| Compound | Space group | System | measured | Method | Result |
|---|---|---|---|---|---|
| CaPtC2N2 | Amm2, orthorhombic | compare: mixture | - | PBE | band gap in PBE 0.49 eV |
| In6HgGd | Fm-3m, cubic | - | - | r2SCAN | density 8.53 g/cm³; energy above competing phases 48 meV/atom; cohesive energy 2.58 eV/atom; states at Fermi level 0.52 per eV per atom |
| PdFe4F15 | C2, monoclinic | - | - | r²SCAN+U | largest altermagnetic splitting 0.25 eV; mean altermagnetic splitting 0.091 eV; lead of the best altermagnetic order over the best other 8.1 meV per magnetic atom |
| Sn2Ag2Se3 | Cm, monoclinic | - | - | PBE | density 6.40 g/cm³; energy above competing phases 32 meV/atom; cohesive energy 3.01 eV/atom |
| K2FeO3 | Cmcm | - | - | r²SCAN+U | formation energy -1.60 eV per atom |
| L21 GaTaRu2 | - | - | - | PBE | volume 14.8 Å³ per atom |
| BiLaN2 | C2/c, monoclinic | - | - | r2SCAN | net magnetic moment 0.00 μB per atom |
| LaCuSe2 | P21/c | - | - | r²SCAN+D4 | formation energy -1.55 eV per atom |
| LiCuC2N2 | P31m, trigonal | - | - | r2SCAN | volume 12.4 Å³ per atom |
| ThI2F2 | R-3m, rhombohedral | - | - | r²SCAN+rVV10 | bulk modulus 33 GPa |
| KSeH | P21/m, monoclinic | - | - | r2SCAN | volume 25.8 Å³ per atom |
| Ce2Pd6Cu11 | R-3m | - | - | PBE | largest atomic moment 0.73 μB; magnetisation 0.06 T; size of the spin polarisation at Fermi level 57 %; lead of parallel spins over the best other order 3 meV per magnetic atom |
| Zn3Rh5Ba4 | Amm2, orthorhombic | - | - | r2SCAN | volume 21.3 Å³ per atom |
| RuCu3La4O12 | P-1, triclinic | - | - | r2SCAN | density 7.12 g/cm³; energy above competing phases 9 meV/atom; cohesive energy 5.74 eV/atom; states at Fermi level 0.08 per eV per atom |
| K2NaLiO4 | C2, monoclinic | - | - | r2SCAN | density 2.52 g/cm³; energy above competing phases 59 meV/atom; cohesive energy 3.20 eV/atom |
| InAuEu | Pnma, orthorhombic | - | volume = 25.03 Å³/atom (diffraction) | PBE | volume 25.6 Å³ per atom |
| Cd2Na2O3 | F-43m, cubic | - | - | r²SCAN+U | volume 15.3 Å³ per atom |
| HfTa4As4 | I4/m | - | - | r2SCAN | theoretical band gap 0.00 eV |
| Ga7Sb5Te3 | R3m, rhombohedral | - | - | r2SCAN | volume 29.9 Å³ per atom |
| KCuO2 | Cmcm | - | - | a test of r²SCAN's magnetic order (no splitting calculated) | mean altermagnetic splitting in HSE06 0.000 eV |
| Cl2O3 | P21 | - | - | r²SCAN+D4 | density 2.17 g/cm³; energy above competing phases 227 meV/atom |
| Na4Cr3F12 | P42/n | - | - | r²SCAN+U | formation energy -2.97 eV per atom |
| MnB2O4 | I-4, tetragonal | - | - | r²SCAN+U+rVV10 | volume 8.7 Å³ per atom |
| ZrMg5 | P-62m, hexagonal | - | - | r2SCAN | volume 22.4 Å³ per atom |
| Pt8Ga3Ge | Pm | - | - | r2SCAN | volume 15.0 Å³ per atom |
| Bi5Tl2O12 | P-1, triclinic | - | - | r2SCAN | formation energy -1.03 eV per atom |
| In7Lu | P4/mmm, tetragonal | - | - | r2SCAN | formation energy -0.17 eV per atom |
| CuCrF6 | R-3 | - | - | r²SCAN+U | formation energy -2.33 eV per atom |
| Hg5Ba4O8I2 | C2/m, monoclinic | - | - | r2SCAN | net magnetic moment 0.00 μB per atom |
| AgMn2FeTe4 | P2221 | - | - | r2SCAN | volume 30.4 Å³ per atom |
| BaLaNiRuO6 | R3 | - | - | PBEsol | formation energy -2.03 eV per atom |
| Cs3AuF6 | C2/m | - | - | PBEsol | theoretical band gap 2.50 eV |